Simulation summary

Formula	Symmetry	Case	Theory	Result	experiment
AgC<sub>2</sub>F<sub>6</sub>O<sub>6</sub>SSe	P1, #1	-	rVV10	formation enthalpy -1.11 eV atom⁻¹	-
Ag<sub>2</sub>GaO<sub>4</sub>	I4<sub>1</sub>/a, #88	-	HSE06 hybrid DFT	formation enthalpy -0.32 eV atom⁻¹	-
L12 AgPt<sub>3</sub>	Pm-3m, #221	+2% uniaxial deformation along [110]	optB88-vdW	atomic volume 16.2 Å³ per atom	unstrained AgPt3 (Pm-3m): volume = 14.83 Å³/atom (diffraction)
niobium germanium carbide MAX phase	P6<sub>3</sub>/mmc, #194	-	MS-PBEl	electronic DOS in a window of about ±0.2 eV centered on the Fermi energy 0.362 states/eV per atom	-